First-principles data

- tetragonal ZrCuAl₅ (P4/mmm): rVV10 density of states within about 0.2 eV of the Fermi level 0.440 states/eV per atom
- ZrTiCo2Cu2In2 (P-4m2), +1.6% biaxial strain in the (110) plane: MVS density of states within about 0.2 eV of the Fermi level 0.904 states/eV per atom
- γ-TiCu (P4/nmm), -1.2% biaxial strain in the (100) plane: r2SCAN meta-GGA density of states within about 0.2 eV of the Fermi level 0.570 states/eV per atom, mean Fermi velocity 3.950 10⁵ m/s, energy relative to the unstrained cell 2.386 meV/atom, mean in-plane stress, positive in tension -2.353 GPa
- trigonal W₂VSe₄Te₂ (P3m1): r2SCAN+rVV10 density of states within about 0.2 eV of the Fermi level 0.078 states/eV per atom, spin polarisation near the Fermi level -84.61 %, largest spin moment on one atom 1.100 μB
- tetragonal Pd₂PtSn (P4/mmm), -3% (001) biaxial strain: r2SCAN meta-GGA (remark: doubtful: the average over energy may be far from the value at the Fermi level itself, and can even change the other way) density of states within about 0.2 eV of the Fermi level 0.250 states/eV per atom
- cubic TaCo₂Al (Fm-3m), -2.25% strain applied along the [110] axis: mBEEF density of states within about 0.2 eV of the Fermi level 0.205 states/eV per atom, mean Fermi velocity 4.890 10⁵ m/s, spin polarisation near the Fermi level 100 %, largest spin moment on one atom 1.142 μB, energy relative to the unstrained cell 6.462 meV/atom, uniaxial stress, positive in tension -7.228 GPa [measured: unstrained TaCo2Al (Fm-3m): ordered moment = 0.75 μB (for Co)]
- orthorhombic MgPtPdSi (Pmmm), in the unit cell of MgPtPdGe: HSE12s+SOC density of states within about 0.2 eV of the Fermi level 0.339 states/eV per atom, mean Fermi velocity 8.285 10⁵ m/s
- tetragonal Mg₂HfZrAu₄ (P4/mmm): SCAN+rVV10 density of states within about 0.2 eV of the Fermi level 0.463 states/eV per atom